crystal; symmetry; case; experiment; theory; remark; result
Mg2PdO4; Imma; point defect Ca(Mg) (6-fold site), site fraction 1/16; -; DFT-HSE06; -; "calculated largest energy gap near the Fermi level 2.339 eV; calculated E_gap (HOMO-LUMO) 2.339 eV"
YTlSeTe; R3m; Sn substituting for Y, 1 in 7; -; DFT-HSE06; -; "calculated largest energy gap near the Fermi level 1.465 eV; calculated E_gap (HOMO-LUMO) 0.000 eV"
ScInAl2N4; R-3m; point defect P(N) (site 4 of 5), 3.12% P substitution; -; GAM; -; "calculated largest energy gap near the Fermi level 0.973 eV; calculated E_gap (HOMO-LUMO) 0.973 eV"
ScBi3S6; R-3; point defect As(S) (site 2 of 2), site fraction 1/24; -; DD-RSH-CAM; -; "calculated largest energy gap near the Fermi level 1.087 eV; calculated E_gap (HOMO-LUMO) 1.034 eV; net magnetic moment of the simulation cell (spin only) 1 μ_B; largest atomic spin magnetic moment 0.416 μ_B"
Al4PAs2Sb; I-42m; point defect Ga(Al), site fraction 1/16; -; DFT (LDA); -; "calculated largest energy gap near the Fermi level 1.183 eV; calculated E_gap (HOMO-LUMO) 1.183 eV"
scheelite ScVO4; -; point defect Zn(V), site fraction 1/4; undoped ScVO4 (I41/amd): optical gap = 3.49 eV (77 K, lowest band of the luminescence excitation spectrum); HSE12s; doubtful; calculated largest energy gap near the Fermi level 1.446 eV
Ga4SeS3; P-6m2; point defect Al(Ga) (site 3 of 4), site fraction 1/32; -; HSE06+D3(BJ); -; "calculated largest energy gap near the Fermi level 2.206 eV; calculated E_gap (HOMO-LUMO) 2.206 eV"
La3MnGaS7; P63; -; -; DFT-HSE06; not the ground state; "calculated largest energy gap near the Fermi level 2.717 eV; calculated E_gap (HOMO-LUMO) 2.717 eV; largest atomic spin magnetic moment 4.501 μ_B"
SnGe5SeTe5; P1; -; -; TM; -; "calculated largest energy gap near the Fermi level 0.428 eV; calculated E_gap (HOMO-LUMO) 0.428 eV"
pyrite-type ZnO2; -; point defect Ge(Zn), site fraction 1/8; ZnO2 (Pa-3): band gap = 4.6 eV (nanostructure, optical absorption); DFT-PBEsol; -; "calculated largest energy gap near the Fermi level 1.713 eV; calculated E_gap (HOMO-LUMO) 1.713 eV"
In2AlPAs2; I-4m2; -; -; BLYP+D3(BJ); -; "calculated largest energy gap near the Fermi level 0.737 eV; calculated E_gap (HOMO-LUMO) 0.737 eV"
TlCu2InCl6; R-3; point defect Sn(In), site fraction 1/4; -; DFT-PBEsol; -; "calculated largest energy gap near the Fermi level 0.991 eV; calculated E_gap (HOMO-LUMO) 0.000 eV"
B3Si; C2/m; Zn substituting for B (site 4 of 4), 1 in 48; undoped B3Si (Imma): band gap = 2.0 eV (diffuse reflectance); DD-RSH-CAM; doubtful: a hybrid seldom loses a moment, so this one has probably kept a false state from its start; "calculated largest energy gap near the Fermi level 0.675 eV; calculated E_gap (HOMO-LUMO) 0.000 eV; net magnetic moment of the simulation cell (spin only) 0.000 μ_B; largest atomic spin magnetic moment 0.000 μ_B"
Al2BP3; Cm; point defect Si(Al) (site 1 of 4), site fraction 1/24; -; DFT-r2SCAN; -; "calculated largest energy gap near the Fermi level 1.246 eV; calculated E_gap (HOMO-LUMO) 0.000 eV"
tetragonal zircon BiVO4; -; -; -; DFT-HSE06; -; "calculated largest energy gap near the Fermi level 3.714 eV; calculated E_gap (HOMO-LUMO) 3.714 eV"
Y2S2Se; Immm; point defect Cl(S), site fraction 1/14; -; HSE06+SOC; doubtful: the cells may be in different spin or electronic states, so their differences needn't come from the stated change; calculated largest energy gap near the Fermi level 2.403 eV